Simulation summary

## CoNi2Cu in R3m, -2.4% uniaxial strain along [11-20]
PBE results
unit-cell parameter a: 2.500 Å
cell parameter along the c axis: 24.84 Å
calculated density: 9.044 g/cm3
⟨dNN⟩: 2.437 Å
minimum first-shell coordination distance d_min of Ni: 2.437 Å
distance from Ni to its farthest first-shell neighbor: 2.541 Å

## KF in Fm-3m, under an applied pressure of 4 GPa
B3LYP results
calculated band gap Eg: 9.02 eV
observed: KF (rocksalt, Fm-3m) at ambient pressure: band gap = 10.7 eV

## In3P2As in P3m1
r2SCAN results
volume per atom: 26.6 Å^3/atom

## rock-salt YSe in Fm-3m, at 2 GPa
PW91 results
DOS within ~0.2 eV of EF: 0.506 states/eV per atom
mean Fermi velocity ⟨vF⟩: 8.339 10⁵ m/s

## NbCoPb in F-43m, +3% biaxial strain in the (110) plane
PET-OMAD-S (machine-learned potential) results
remark: without LO-TO splitting
highest Γ-point phonon frequency: 233 1/cm

## δ′-NbN in P6_3/mmc
PBEsol results
remark: without LO-TO splitting
highest Γ-point phonon frequency: 662 1/cm

## Ti3WIrCu5 in Amm2, under an applied pressure of 8 GPa
vdW-DF-C09 results
DOS within ~0.2 eV of EF: 0.653 states/eV per atom

## ScInGa2O6 in R3, cell parameters taken from ScAl2InO6
rSCAN results
remark: doubtful
hole eff. mass (directional harmonic avg.): 2.632 m0

## Ga3Al4As7 in R3m, R3m site ordering, fraction of unlike pairs = 29%
GFN1-xTB (tight binding) results
volume per atom: 22.6 Å^3/atom

## TaTiN2 in Imm2, +1% biaxial strain parallel to (010)
PBE results
unit-cell parameter a: 2.960 Å
b-axis length: 5.585 Å
cell parameter along the c axis: 5.119 Å
calculated density: 10.08 g/cm3
⟨dNN⟩: 2.203 Å
minimum first-shell coordination distance d_min of Ta: 2.201 Å

## CoAg2Cu in Ama2, +2% strain along the [010] axis, no transverse cell relaxation
SevenNet-l3i5 (machine-learned potential) results
ΔE vs. the undeformed cell: 2.377 meV atom⁻¹
uniaxial stress (tension positive): 2.481 GPa

## B2AsSb in P-4m2
PBE results
volume per atom: 16.0 Å^3/atom

## RuCo5Ni in Cm
PBE results
DOS within ~0.2 eV of EF: 1.419 states/eV per atom
spin polarization near the Fermi level: -41.47 %
maximum local spin moment: 1.800 μ_B

## Pb3TaPO8 in R3m
rev-vdW-DF2 results
calculated density: 8.164 g/cm3
⟨dNN⟩: 1.871 Å
unit-cell parameter a: 5.767 Å
cell parameter along the c axis: 20.37 Å
average of the 4 shortest interatomic distances from the Ta site: 1.852 Å

## epsilon-Bi2O3, -0.5% biaxial strain parallel to (100)
PBEsol results
unit-cell parameter a: 4.963 Å
b-axis length: 12.57 Å
cell parameter along the c axis: 5.567 Å
calculated density: 8.907 g/cm3
⟨dNN⟩: 2.129 Å
minimum first-shell coordination distance d_min of Bi: 2.111 Å
observed: Bi2O3 (Pccn): a = 4.955, b = 12.73, c = 5.585 Å (293 K, diffraction, on the paper's own axes); unstrained Bi2O3 (α (bismite), P21/c): density = 9.371 g/cm³ (X-ray)

## CdZn4S5 in R3m, +2.4% biaxial strain in the (10-10) plane
Stillinger-Weber (force field) results
ΔE vs. the undeformed cell: 8.878 meV atom⁻¹
average in-plane stress (σxx + σyy)/2 (tensile > 0): 2.777 GPa

## SnSiSe4 in C2, +0.5% biaxial strain in the (001) plane
PBEsol results
unit-cell parameter a: 5.815 Å
b-axis length: 11.81 Å
cell parameter along the c axis: 10.80 Å
calculated density: 4.159 g/cm3
⟨dNN⟩: 2.355 Å
minimum first-shell coordination distance d_min of Si: 2.269 Å

## KAlTe2 in I4/mcm, +1% biaxial strain in the (001) plane
PBE0 results
calculated band gap Eg: 3.05 eV

## CaCd2 in P6/mmm
r2SCAN results
DOS within ~0.4 eV of EF: 0.531 states/eV per atom

## B11 ZrAg in P4/nmm
PBEsol results
DOS within ~0.2 eV of EF: 0.562 states/eV per atom
mean Fermi velocity ⟨vF⟩: 4.781 10⁵ m/s
direction-averaged Drude plasma frequency: 4.596 eV
ħω_p,ab: 4.702 eV
ωp ∥ c: 4.377 eV
ρ × λ (directional average): 12.72 10⁻¹⁶ Ω m²

## HfFeGe in P-62m, -3% biaxial strain in the (10-10) plane, other dimensions held
rev-vdW-DF2 results
calculated band gap Eg: 0.00 eV

## orthorhombic BaTiO3
SevenNet-0+D3(BJ) (machine-learned potential) results
volume per atom: 13.1 Å^3/atom
observed: volume = 12.87 Å³/atom (diffraction)

## cubic VN
MS2 results
volume per atom: 8.7 Å^3/atom
observed: volume = 8.82 Å³/atom (293 K, diffraction)

## Bi2Se3, free-standing 2D crystal
HSE06@PBE results
calculated band gap Eg: 1.43 eV